Computed values

[r2SCAN+rVV10] alpha-As2Te3 in C2/m: lattice constant a = 14.63 Å, lattice parameter b = 4.027 Å, c = 9.980 Å, angle β between the conventional lattice vectors a and c = 94.84 degrees [lab value: a = 14.337, b = 4.015, c = 9.887 Å (powder diffraction, on the paper's own axes)]
[DFT (r2SCAN)] cubic Sn₆SiO₈ in #216, Fe-on-Si substitution (FeSi), 1 of 4 replaced: substitution energy = 4.6 eV